1. rutile HfO₂, (001)-plane biaxial strain: -3%: LDA (remark: without LO-TO splitting) ω_max(Γ) 881 cm^-1; vs observed: unstrained HfO2 (P21/c): highest zone-centre phonon 773 cm⁻¹ (Raman scattering)
2. PbTi2SnO6 (space group P4/mmm): PBEsol bulk elastic modulus 191 GPa